crystal	space group	case	functional	result	measured
hexagonal CdWN2 (cadmium tungsten nitride)	P6_3/mmc	using the ZnWN2 cell parameters	r²SCAN+SOC	calculated smallest direct gap 1.661 eV	-
monoclinic C13H10N4S5	C2	-	DD-RSH-CAM	calculated smallest direct gap 1.506 eV	-
Cu2ZnGeSe4	Pmn21	+1.6% biaxial strain in the (100) plane	HSE06	calculated smallest direct gap 0.891 eV	unstrained Cu2ZnGeSe4 (I-4): band gap = 1.38 eV (powder, diffuse reflectance)
BaCaZnS3	Cmcm	-	GLLB-SC	calculated smallest direct gap 4.336 eV	-
monoclinic Mg2ZnHgSSe3	Pm	pressurized to 1 GPa	LMBJ	calculated smallest direct gap 1.968 eV	-
triclinic C9H6FeO8	P-1	pressurized to 0.5 GPa	HSE06+D3(BJ)	calculated smallest direct gap 3.683 eV	-
rhombohedral CaGeSe2O8	R-3m	-	LDA	calculated smallest direct gap 2.039 eV	-
Ga2IBr	C2/m	-	HSE06+D3(BJ)	calculated smallest direct gap 1.177 eV	-
C4H20B4Cl2N2O6	P-1	+2.4% uniaxial strain along [010], other dimensions held	DD-RSH-CAM	calculated smallest direct gap 8.418 eV	-
cubic Li2ZnTi3O8 (lithium zinc titanium oxide)	P2_13	(001) biaxial strain, ε = +0.8%	r²SCAN50	calculated smallest direct gap 8.446 eV	-
tetragonal Sr3TiGeO7	I4mm	using the Sr3TiSnO7 cell parameters	HSE06	calculated smallest direct gap 3.688 eV	-
monoclinic KC2N2I	C2/m	-	DD-RSH-CAM	calculated smallest direct gap 8.089 eV	-
orthorhombic K2Cu2TiSe4 (potassium copper titanium selenide)	C222	-	B3PW91	calculated smallest direct gap 2.832 eV; median energy of the optical transitions 6.476 eV	-
NaCuSe	Cmme	+2% biaxial strain in the (001) plane, other dimensions held	DD-r²SCANH	calculated smallest direct gap 3.852 eV; median energy of the optical transitions 6.670 eV	-
monoclinic ZrSe3 (zirconium selenide)	P2_1/m	-	LAK	calculated smallest direct gap 1.141 eV	-
orthorhombic K4Au2PBi	Amm2	uniaxially strained by -1% along [100]	r2SCAN	calculated smallest direct gap 1.270 eV	-
monoclinic Cu2ZnGeS2Te2	C2	(001) biaxial strain, ε = +2.4%	HSE06	calculated smallest direct gap 1.017 eV; energy relative to the unstrained cell 7.730 meV/atom; mean in-plane stress, positive in tension 2.200 GPa	-
orthorhombic Y2SiO5	Pnma	-	LAK	calculated smallest direct gap 5.002 eV	Y2SiO5 (C2/c): optical gap = 6.69 eV (8 K)
monoclinic LuBi3Mo4N12 (lutetium bismuth molybdenum nitride)	C2	-	B3PW91	calculated smallest direct gap 2.302 eV	-
monoclinic C3H9ClGe	P2_1/m	using the C3H9ClSi cell parameters	HSE06+D3	calculated smallest direct gap 6.852 eV	-
CaMoO4	I41/a	at 16 GPa	SCAN	calculated smallest direct gap 3.655 eV	CaMoO4 (I41/a) at ambient pressure: band gap = 3.87 eV (powder, optical band gap)
Ge	P43212	+3% biaxial strain in the (100) plane	GFN1-xTB (tight binding)	calculated smallest direct gap 0.331 eV	-
rhombohedral Mg4ZnS5 (magnesium zinc sulfide)	R-3m	-	MN15	calculated smallest direct gap 5.301 eV; median energy of the optical transitions 9.662 eV	-
tetragonal CsSiN	P4/nmm	-	LDA	calculated smallest direct gap 2.622 eV	-